Computed values

| Formula | Space group | Case | Theory | Remark | ω_max(Γ) [cm^-1] | observed |
|---|---|---|---|---|---|---|
| cinnabar-type mercury selenide | P3_221 | (11-20) plane strained biaxially by -1.5% | LDA | without LO-TO splitting | 212 | unstrained HgSe (F-43m): highest zone-centre phonon = 132 cm⁻¹ (far-infrared reflectivity) |
| Ti6Zn2C | P4/mmm | - | PET-MAD-S 1.6 (machine-learned potential) | without LO-TO splitting | 703 | - |
| L10 iron platinum | P4/mmm | - | HSE06 | without LO-TO splitting | 240 | - |
| CrCdInF6 | P312 | on the lattice of MoCdInF6 | PBEsol | without LO-TO splitting | 470 | - |
| ordered Ge0.75Si0.25O2 | Immm | - | r2SCAN | without LO-TO splitting | 885 | - |
| Ga2SeI4 | I4/mmm | - | optB88-vdW | without LO-TO splitting | 142 | - |
| ordered Mg0.25Hg0.75Se | P-43m | - | LDA | without LO-TO splitting | 278 | - |
| Ti2MoS5Se | Cm | lattice parameters set to W2MoS5Se values | r²SCAN+D3(BJ) | without LO-TO splitting | 423 | - |
| CaScTiPt2 | I-4m2 | - | PET-OMAD-S (machine-learned potential) | without LO-TO splitting | 287 | - |
| CdPbF6 | R-3 | - | PBEsol | without LO-TO splitting | 521 | - |
| KIF | I4/mmm | - | HSE06 | without LO-TO splitting | 275 | - |
| LuScCu2O2Te2 | P4mm | lattice parameters set to LuScCu2O2Se2 values | HSE06 | without LO-TO splitting | 569 | - |